Computed values

MgZn5O6 (space group Cm, no. 8), -1.5% (001) biaxial strain
functional: rigid-ion Morse (force field)
energy difference ΔE with respect to the unstrained lattice: 2.820 meV/atom
average in-plane stress (tensile positive): -2.603 GPa

Sc2Sb2S3Te2Se, 2D slab
functional: GGA-PBEsol
hole effective mass m_h* harmonically averaged over directions: 0.182 m0

Nb2HfN3 (space group C2/m)
functional: GGA-PBEsol
DOS within ~0.4 eV of E_F: 0.377 states/eV per atom

Ca2TiPbO6 (space group P4/mmm)
functional: GGA-PBE
electron effective mass: 0.18 m0

WMoCo6 (space group P4/mmm, no. 123)
functional: RPBE
DOS within ~0.2 eV of E_F: 0.660 states/eV per atom
near-E_F spin polarization: -19.68 %
largest atomic spin magnetic moment: 0.369 μ_B

In3PSb2 (space group Imm2, no. 44)
functional: PET-OMat-S (machine-learned potential)
θ_D from elastic constants: 213.5 K

GeSe2 (germanium diselenide), 2D slab
functional: SCAN
conduction band minimum below the vacuum level: 4.22 eV

Fe2Co2Ni (space group R3m, no. 160), -3% (0001) biaxial strain
functional: GGA-PBE
volume per atom: 10.8 Å³/atom

Cd4S2SeTe (space group P3m1, no. 156)
functional: HSE
calculated energy band gap: 0.53 eV

HfAgGa2 (space group P4/mmm, no. 123), -3% (001) biaxial strain
functional: SevenNet-0 (machine-learned potential)
volume per atom: 17.3 Å³/atom

Mg5ZnO6 (space group P31m, no. 157), pressure: 15 GPa
functional: PET-OMAD-S (machine-learned potential)
volume per atom: 10.2 Å³/atom

ZnSnN2 (zinc tin nitride) (space group R3m, no. 160), pressure: 6 GPa
functional: SevenNet-0 (machine-learned potential)
volume per atom: 13.5 Å³/atom

Ta2InSnS4 (space group P-6m2, no. 187)
functional: LDA
DOS within ~0.4 eV of E_F: 0.341 states/eV per atom

LiAlHf2O6 (space group Pmm2, no. 25)
functional: PW91
ΔE_f: -2.95 eV per atom

orthorhombic MnNiGe (space group Pnma, no. 62), +2.4% axial strain in the [010] direction
functional: GGA-PBE
volume per atom: 13.1 Å³/atom

BaTiO2S (space group P4/mmm, no. 123), pressure: 10 GPa
functional: GGA-PBE
volume per atom: 15.2 Å³/atom

Li2NbBiO6 (space group R3, no. 146), -2.4% axial strain in the [1-100] direction
functional: GGA-PBEsol
cell length c: 14.34 angstrom
ρ_calc: 5.835 g cm⁻³
average nearest-neighbor distance ⟨d_NN⟩: 2.002 angstrom
shortest Bi–X distance (X in the first shell): 2.062 angstrom
distance from Bi to its farthest first-shell neighbor: 2.213 angstrom
mean lateral strain ε_lat: 0.948 %

CaLa2S4 (space group I-42d)
functional: GGA-PBEsol
ΔE_f: -2.25 eV per atom

CdCl2 (cadmium chloride) (space group R-3m, no. 166), (0001)-plane biaxial strain: +4.5%, cell clamped out of plane
functional: PBE+D3(BJ)
frequency of the lowest Γ-point optical mode (negative values denote imaginary frequencies): 120.1 cm-1
average electronic part of the relative permittivity: 3.328
n_avg (long-wavelength limit, mean over directions): 1.824
birefringence (n_e − n_o): -0.218
measured: unstrained CdCl2 (R-3m): refractive index = 1.85 (at 589 nm, middle principal value)

Sr3ZrRuO7 (space group I4mm, no. 107)
functional: SevenNet-l3i5 (machine-learned potential)
ΔE_f: -2.51 eV per atom

Cu (space group Fm-3m)
functional: LDA
DOS within ~0.2 eV of E_F: 0.287 states/eV per atom
avg. Fermi velocity v_F: 11.19 10⁵ m/s

Pb3ZrTi2O9 (space group Pm, no. 6)
functional: MACE-MPA-0+D3(BJ) (machine-learned potential)
frequency of the lowest Γ-point optical mode (negative values denote imaginary frequencies): 29.34 cm-1

Heusler LuAu2In
functional: LDA (VWN)
calculated energy band gap: 0.00 eV

Ru2CoNiSi8 (space group C2/m, no. 12)
functional: MACE-MPA-0 (machine-learned potential)
volume per atom: 14.1 Å³/atom

Cu2AlGaO4 (space group Imm2), +0.5% biaxial strain in the (001) plane
functional: r2SCAN+D4
calculated energy band gap: 1.75 eV
measured: unstrained CuAl0.5Ga0.5O2 (alloy, R-3m): band gap = 2.84 eV (optical absorption)

PdNiGeSi (space group Pm, no. 6)
functional: GGA-PBEsol
shortest Ni–X distance (X in the first shell): 2.374 angstrom
distance from Ni to its farthest first-shell neighbor: 2.880 angstrom

GeBiSb3Te7 (space group P3m1, no. 156)
functional: rev-vdW-DF2
cell length a: 4.325 angstrom
cell length c: 23.76 angstrom
ρ_calc: 6.645 g cm⁻³
average nearest-neighbor distance ⟨d_NN⟩: 3.044 angstrom
shortest Bi–X distance (X in the first shell): 3.072 angstrom
distance from Bi to its farthest first-shell neighbor: 3.266 angstrom

T′-La2CuO4 (space group I4/mmm)
functional: GGA-PBEsol
ρ_calc: 6.851 g cm⁻³
average nearest-neighbor distance ⟨d_NN⟩: 2.195 angstrom
cell length a: 3.964 angstrom
cell length c: 12.51 angstrom
average Cu-site bond length (4 nearest neighbors): 1.982 angstrom
measured: a = 3.814, c = 13.15 Å (tetragonal, tetragonal approximation of orthorhombic structure); La2CuO4 (Cmce): density = 7.03 g/cm³ (single crystal, annealed in N2)

Ga2AsP (space group Cm, no. 8), +1% axial strain in the [001] direction
functional: PET-OMat-S (machine-learned potential)
energy difference ΔE with respect to the unstrained lattice: 1.046 meV/atom
uniaxial tensile stress (negative in compression): 1.472 GPa

InBN2 (space group P-6m2, no. 187)
functional: LDA
volume per atom: 14.2 Å³/atom

LuGaAl2O6 (space group R3, no. 146)
functional: MACE-MPA-0 (machine-learned potential)
frequency of the lowest Γ-point optical mode (negative values denote imaginary frequencies): 144.1 cm-1

Ti2ZrMoC4 (space group C2/m, no. 12)
functional: r²SCAN
shortest C–X distance (X in the first shell): 2.148 angstrom
distance from C to its farthest first-shell neighbor: 2.272 angstrom